Computed values

crystal; symmetry; measured; functional; volume [Å³/atom]
Ni₆Cu₃Ga₂Si; Immm; -; r²SCAN; 11.1
Sr₂Bi₂O₅; Pnma; -; HSE06; 19.2
BiIn₂AsO₆; R3; -; HSEsol; 16.1
Ti₂TaCN₂; P6₃/mmc; -; r²SCAN; 10.1
BaScSn; P4/nmm; -; r2SCAN+rVV10; 33.9
RbSc₄Zr₃N₈; R3̄m; -; r²SCAN; 12.7
Y2Mn2O7; Fd-3m; volume 11.06 Å³/atom (298 K, diffraction); r²SCAN; 11.0
Ni₃Ga₂GeSi₃; Cm; -; r²SCAN; 13.8
OsSeS; P2₁3; -; r²SCAN; 16.3
CaMgS₂; R3̄m; -; r²SCAN; 20.2
K₂YHfAu₄; P4/mmm; -; PBEsol; 24.9
Sr8Ca7CrO16; P-1; -; r2SCAN0; 15.3
Mg₂FeIr₅B₂; P4/mbm; -; r²SCAN; 12.8
TiW₄C₅; P6̄m2; -; r²SCAN; 10.3
ordered Cu₃Ta₀.₂Nb₀.₈S₄; P4̄2m; -; r²SCAN; 20.6
InSbS₄; P2/m; -; r2SCAN+rVV10; 23.0
Tl₃AsSe₃ (thallium arsenic selenide); R3m; volume 28.50 Å³/atom (diffraction); r2SCAN+rVV10; 29.7
UOTe; P4/nmm; volume 20.12 Å³/atom (diffraction); r²SCAN; 20.7
ordered CsDySe₀.₅S₁.₅; R3̄m; -; r2SCAN+rVV10; 29.4
RbNdMo₂O₈; Pbcn; volume 16.66 Å³/atom (diffraction); r2SCAN+rVV10; 16.4
Sc₆RuPd₂; P6̄2m; -; r²SCAN; 20.3
D022-TiGa3; I4/mmm; volume 15.67 Å³/atom (diffraction); r²SCAN; 15.4
Zr₇O₂N₆; P6₃/mmc; -; r²SCAN; 12.2
SrAl2ThO6; P4/mmm; -; r²SCAN; 10.7